* Cd5Cu (P4/mmm): PET-OMat-S (machine-learned potential) enthalpy of formation 0.0 eV atom⁻¹
* MgN2Sn (Cm): WC computed band gap E_g 0.6 eV [measured: MgN2Sn (alloy, Fm-3m): band gap = 2.3 eV]
* AuFeGa2 (Pmma): HISS (remark: doubtful: the run may have ended in a false, metastable or unconverged electronic or spin state) density of electronic states g(E) within roughly 0.4 eV on either side of the Fermi level 0.307 states/eV per atom, electron spin polarization in an energy window around E_F -20.91 %, maximum atom-resolved spin moment 2.474 μ_B
* RhTa3 (Pm-3n): r²SCAN volume 17 A^3/atom
* Cl2Eu2FH (P-4m2), 1:1 superlattice: PBEsol enthalpy of formation -2.4 eV atom⁻¹
* PSi, 2D sheet, bilayer, 180° twist, P on top of Si: PET-OMat-S+D3(BJ) (machine-learned potential) interlayer binding energy E_b of the two sheets 0.388 J m-2
* AuWZr2 (P4/mmm): SevenNet-l3i5 (machine-learned potential) enthalpy of formation -0.2 eV atom⁻¹
* Ga4Se4TeS (Pmm2), 2 + 2 superlattice: HSE06 volume 29 A^3/atom
* NbS2H, sheet, two layers, turned 180°, S over Nb: rev-vdW-DF2 ionization energy 6.4 eV
* CaMgLa2Ga8 (P-4m2), 1 + 1 superlattice: HSE12 computed band gap E_g 0.0 eV
* Ru2VZn (P4/mmm): MS-PBEl density of electronic states g(E) within roughly 0.4 eV on either side of the Fermi level 0.668 states/eV per atom
* BaGaPtSn2 (I4mm): OFR2 density of electronic states g(E) within roughly 0.4 eV on either side of the Fermi level 0.380 states/eV per atom
* CoCuFeNi (Pmn21), 2:2 superlattice: r²SCAN density of electronic states g(E) within roughly 0.4 eV on either side of the Fermi level 0.701 states/eV per atom, electron spin polarization in an energy window around E_F -58.94 %, maximum atom-resolved spin moment 2.862 μ_B
* Pd4AgAuSn2 (P4/nmm), 2 + 2 superlattice: PET-MAD-S 1.6 (machine-learned potential) bulk modulus B_0 126 GPa
* NaSe2Tm (R-3m): rMS-RPBEl net spin moment 0.5 μB/atom
* ordered GaTe0.5S0.5 (P63mc): r2SCAN+D3(BJ) computed band gap E_g 1.1 eV
* Mn3Ni (P-6m2): PBEsol density 9.017 g/cm^3, mean distance to the closest neighbouring atom 2.425 Å, lattice constant a 2.445 Å, unit cell dimension c 7.950 Å, avg. distance from Ni to its 12 NNs 2.451 Å
* GaNbTa (P63/mmc): HSE06 density of electronic states g(E) within roughly 0.4 eV on either side of the Fermi level 0.528 states/eV per atom
* BaCdSb2 (P4/nmm): PBEsol enthalpy of formation -0.6 eV atom⁻¹
* SSeTa (P3m1), 3:3 superlattice: LDA density of electronic states g(E) within roughly 0.4 eV on either side of the Fermi level 0.497 states/eV per atom
* AlCo4Fe2Ga (P4/mmm), 1:1 superlattice: HISS net spin moment 1.4 μB/atom
* ordered YSn0.5Ge0.5 (Amm2), 1:1 superlattice: LDA (remark: doubtful: it includes the strain energy of another functional's geometry) enthalpy of formation -0.9 eV atom⁻¹
* BMoW (P4/mbm), 1:1 superlattice: PET-OMAD-S (machine-learned potential) enthalpy of formation -0.3 eV atom⁻¹
* AlGaIn2Se6 (R3m), 2:2 superlattice: TASK computed band gap E_g 1.6 eV